First-principles data

| Compound | Space group | System | Theory | Remark | Result | observed |
|---|---|---|---|---|---|---|
| O1 Zn1 | - | - | r2SCAN0 | - | isotropic modulus of rigidity 46.8 GPa; isotropic Young's modulus 128 GPa; isotropic Poisson ratio ν 0.366; elastic modulus C11 227 GPa; elastic modulus C12 136 GPa; elastic modulus C13 119 GPa | shear modulus = 45.5 GPa (single crystal, 298 K), Young's modulus = 116 GPa (ceramic, 298 K, 1.8% porosity), Poisson's ratio = 0.358 (single crystal), C11 = 207 GPa (hexagonal, single crystal, 293 K, ultrasonic), C12 = 117 GPa (wurtzite, 298 K), C13 = 105.1 GPa (single crystal) |
| rock-salt EuSe | Fm-3m | - | optB86b-vdW | the same as its TO mode, since it is a metal in this method | zone-centre longitudinal optic mode frequency 146 cm-1 | zone-centre LO phonon = 182 cm⁻¹ (face centered cubic) |
| uvarovite garnet Ca3Cr2Si3O12 | - | - | DFT (PBEsol) | in its own antiferromagnetic order | total magnetic moment per atom 0.00 μ_B/atom | - |
| monoclinic I6 Te1 Tl2 | P21/c | - | rev-vdW-DF2 | - | theoretical E_g 1.40 eV | optical gap = 1.47 eV (optical) |
| orthorhombic Rh2 S3 | Pbcn | - | vdW-DF2 | - | formation energy per atom -0.49 eV/atom | formation enthalpy = -260 kJ/mol, or -0.54 eV/atom (298 K, thermochemical tables) |
| tetragonal Cu4 O3 | I41/amd | - | DFT (r2SCAN) | - | volume per atom 11.8 Å³ per atom | volume = 12.09 Å³/atom (diffraction) |
| trigonal F6 Li2 Zr1 | P-31m | - | r2SCANh | - | volume per atom 10.9 Å³ per atom | volume = 11.09 Å³/atom (diffraction) |
| CsCl-type TiFe | - | - | hybrid DFT (HSE06) | - | formation energy per atom -0.14 eV/atom | formation enthalpy = -45 kJ/mol, or -0.2332 eV/atom (298 K, solution calorimetry in liquid Al) |
| spinel ZnGa2O4 | - | - | hybrid DFT (HSE06) | - | highest zone-centre mode frequency (LO/TO splitting included) 716 cm-1 | - |
| Mg1 O1 | - | - | SCAN | - | volume per atom 9.2 Å³ per atom | volume = 9.33 Å³/atom (298 K, diffraction) |
| monoclinic BiMnO3 | C2/c | - | rev-vdW-DF2 | - | Mn spin moment 3.40 μB | BiMnO3 (monoclinic perovskite, C2): ordered moment = 3.2 μB (for Mn, 20 K, neutron powder diffraction) |
| tetragonal Ba2 Cl2 Cu3 O4 | I4/mmm | - | hybrid DFT (HSE06) | - | theoretical E_g 2.09 eV | - |
| perovskite GdMnO3 | - | - | optB88-vdW | - | cell parameter a 5.680 Å; b 7.612 Å; unit cell dimension c 5.333 Å | a = 5.866, b = 7.431, c = 5.318 Å (diffraction, on the paper's own axes) |
| spinel MnFe2O4 | Fd-3m | - | r2SCAN+U | - | Mn spin moment 3.93 μB; Fe spin moment 3.99 μB | ordered moment = 4.6 μB (spinel, powder, for Mn, 4.2 K, mean over tetrahedral A site, about 81% Mn, rest Fe, neutron diffraction), ordered moment = 4.6 μB (spinel, powder, for Fe, 4.2 K, mean over octahedral B site, mostly Fe, some Mn, neutron diffraction) |
| Ti3GeC2 | P63/mmc | - | revTPSS | - | isotropic modulus of rigidity 140 GPa; isotropic Young's modulus 337 GPa; isotropic Poisson ratio ν 0.200; elastic modulus C11 374 GPa; elastic modulus C12 94.1 GPa; elastic modulus C13 101 GPa | shear modulus = 142 GPa (300 K, ultrasonic pulse echo), Young's modulus = 340 GPa (300 K, ultrasonic pulse echo), Poisson's ratio = 0.19 (300 K, ultrasonic pulse echo) |
| monoclinic Al1 O8 Te2 V1 | P21/c | cell and ions relaxed in r2SCAN+rVV10 | LC-ωPBE | - | theoretical E_g 9.16 eV | band gap = 2.9 eV (UV-vis diffuse reflectance) |